With rev-vdW-DF2, we obtain for Pt2Ta2SSe7 in P3m1 a formation energy of -0.59 eV/atom. Calculations on Sc4In3N7 in I4/mmm (ordering with I4/mmm symmetry, 57% of pairs unlike) with HSE06 yield a density of 6.204 g/cm³, a mean distance to the nearest neighbour of 2.258 Å, a lattice constant a of 3.220 Å and a lattice constant c of 32.12 Å. Calculations on Ag2N2C2SO in Pm with PBEsol+D3 yield an electron effective mass of 0.74 m_e. Calculations on rock-salt KBr in Fm-3m (uniaxial [111] strain of -3%) with PBEsol (remark: without LO-TO splitting) yield a highest zone-center phonon of 116 cm-1. Measurements on KBr (Fm-3m) find a highest zone-centre phonon of 115 cm⁻¹ (film, far-infrared transmission). With MACE-MPA-0 (machine-learned potential), we obtain for Sr2Au2Bi in P4/mbm (remark: without LO-TO splitting) a highest zone-center phonon of 117 cm-1. With SCAN, we obtain for BaAu3Ge in I4mm a density of states within about 0.2 eV of the Fermi level of 0.439 states/eV per atom. Calculations on Ti4Mo3 in Cm (at 15 gigapascals) with LDA yield a density of states within about 0.2 eV of the Fermi level of 1.124 states/eV per atom. With PBEsol, we obtain for Ag3AsSe3 in R3c ((0001) biaxial strain, ε = -1.5%) a volume of 22.2 Å³/atom. Measurements on unstrained Ag3AsSe3 (R3c) find a volume of 23.06 Å³/atom (diffraction). With r2SCAN+rVV10, we obtain for TiZrTaSe6 in P3m1 ((0001) biaxial strain, ε = -3%) a density of states within about 0.2 eV of the Fermi level of 0.355 states/eV per atom, an energy relative to the unstrained cell of 19.27 meV/atom and a mean in-plane stress, positive in tension of -4.788 GPa. With HSE06, we obtain for Hf2TiSi2 in C2/m a calculated band gap of 0.00 eV. With PBEsol, we obtain for YCuO3 in Pbcm a formation energy of -2.16 eV/atom. With r²SCAN, we obtain for Zn2PtO4 in Cmmm a calculated smallest direct gap of 1.848 eV. With PET-OMat-S (machine-learned potential), we obtain for InGaSb2 in P4/mmm a volume of 26.7 Å³/atom. Calculations on Sc2Pt6B in Fm-3m with PBEsol (remark: doubtful: the cell is unstable against strain in DFT) yield an elastic constant C11 of 266.0 GPa, an elastic constant C12 of 198.7 GPa and an elastic constant C44 of -75.32 GPa. Calculations on Sr2Y2CuAgO8 in Amm2 with PBEsol+DMFT (remark: doubtful: the run may have ended in a false, metastable or unconverged electronic or spin state) yield a largest lasting moment of a d shell in the paramagnet of 0.005 μB and a largest instantaneous moment of a d shell of 0.428 μB. With HSE06, we obtain for Li2CdSiSe4 in Pmn21 a calculated smallest direct gap of 3.030 eV and a median energy of the optical transitions of 6.972 eV. Calculations on CoNi2Cu2Al5 in P4mm with optB88-vdW yield a density of states within about 0.2 eV of the Fermi level of 0.347 states/eV per atom, a spin polarisation near the Fermi level of -0.39 % and a largest spin moment on one atom of 0.434 μB. Calculations on LaY4 in R-3m with rVV10 yield a density of states within about 0.2 eV of the Fermi level of 1.594 states/eV per atom. Calculations on Fe2Co3Pt2Ni in Amm2 with PBEsol yield a calculated band gap of 0.00 eV. With r2SCAN+rVV10, we obtain for TiV5Cr2 in I4/mmm (remark: doubtful: a missing or small moment may come from starting with too little spin, or none) a density of states within about 0.2 eV of the Fermi level of 1.482 states/eV per atom. Calculations on K2Al2S3Te in C2 with r²SCAN (remark: doubtful) yield a hole mass (harmonic mean over directions) of 3.119 m_e. With rMS-RPBEl, we obtain for BaZnInGa2 in Imm2 a volume of 24.3 Å³/atom. With r2SCAN+D3(BJ), we obtain for HCl in Pnma (at 6 gigapascals) an electron effective mass of 0.56 m_e. With optPBE-vdW, we obtain for Ag2FeCuP2O8 in P-4 (+3% uniaxial strain along [001], other dimensions held) a largest spin moment on one atom of 3.700 μB. With PBEsol, we obtain for Fe7Ni2 in P-3m1 a density of states within about 0.2 eV of the Fermi level of 1.155 states/eV per atom, a spin polarisation near the Fermi level of -65.52 %, a largest spin moment on one atom of 2.611 μB, a magnetocrystalline anisotropy (positive for an easy axis) of -0.016 meV/atom, a magnetocrystalline anisotropy per volume (positive for an easy axis) of -0.236 MJ/m³ and an orbital moment of the most magnetic element of 0.046 μB. With HSE06, we obtain for Ni5Si in Pmmn (spins ferromagnetic) (remark: doubtful) a magnetic moment of 0.48 μB/atom. Calculations on C5H13Cl3N2Cd in P21 (lattice fixed to that of C5H13Cl3N2Zn) with r2SCAN+D3(BJ) yield a calculated band gap of 4.98 eV. Calculations on YRu in Pm-3m with PET-OMAD-S (machine-learned potential) yield a volume of 18.9 Å³/atom. Calculations on Al2Te3 in Imm2 (lattice fixed to that of Ga2Te3) with HSE06 yield a calculated smallest direct gap of 1.749 eV. Experiment gives unstrained Al2Te3 (hexagonal, P63mc) a band gap of 2.2 eV. Calculations on PtCo3Al in Imm2 (lattice fixed to that of PtCu3Al) with PBEsol yield a bulk modulus of 163 GPa. Calculations on Ba4Hf3Se10 in I4/mmm with evGW@r2SCAN yield a calculated smallest direct gap of 1.456 eV. Calculations on AgAlTiS4 in C2 with r²SCAN (remark: doubtful) yield a hole mass (harmonic mean over directions) of 1.309 m_e.